crystal, symmetry, case, functional, remark, result, expt.
AgCoSe2, I-42d, -, LDA, -, calculated energy gap 0.0 eV, -
CuNaSe, "Cmcm, #63", at 6 GPa, LDA, -, calculated smallest direct gap 1.716 eV, -
Pd3Ti, "I4/mmm, #139", -, HISS, -, cell volume per atom 15 Å³/atom, Pd3Ti (Pm-3m): volume 13.94 Å³/atom (diffraction)
CuVZr, "Imma, #74", -, PET-OMat-S (machine-learned potential), -, enthalpy of formation 0.0 eV per atom, -
Ta2GeC, R3m, -, AM05, doubtful: it includes the strain energy of another functional's geometry, enthalpy of formation -0.5 eV per atom, -
Zr3N2S, "P63/mmc, #194", -, PBEsol, -, average DOS within approximately ±0.4 eV of the Fermi level 0.299 states/eV per atom; Voigt–Reuss–Hill shear modulus 135.3 GPa; aggregate Young's modulus Y (VRH) 336.6 GPa; C11 363.1 GPa; C12 132.9 GPa; C13 150.5 GPa, -
AlBNP, "Pmc21, #26", -, PBEsol, -, enthalpy of formation -0.6 eV per atom, -
Mg4IrAuSn2, P-6m2, -, PET-OMAD-S (machine-learned potential), -, enthalpy of formation -0.4 eV per atom, -